| Crystal | Symmetry | Case | Functional | Volume [Å³ per atom] | measured |
|---|---|---|---|---|---|
| orthorhombic Ba₃ScRhBi₄ | I2₁2₁2₁, orthorhombic | - | r2SCAN | 36.7 | - |
| NiS | P42/mmc | no spin | r²SCAN+rVV10 | 15.4 | NiS (R3m): volume 14.02 Å³/atom (diffraction) |
| monoclinic PdNbO₄ | P2₁/c, monoclinic | - | r2SCAN | 11.8 | - |
| monoclinic HfTa₂Sn₃ | C2/m, monoclinic | - | r2SCAN | 21.0 | - |
| ZnAl2SiN4 | P21 | - | r2SCAN | 10.3 | - |
| HgAs2S4 | C2 | - | r2SCAN | 26.0 | - |
| monoclinic Hf₂GeO₆ | C2/c, monoclinic | - | r2SCAN | 10.6 | - |
| triclinic Cu₂Hg₂SnO₅ | P1, triclinic | - | r²SCAN+rVV10 | 13.3 | - |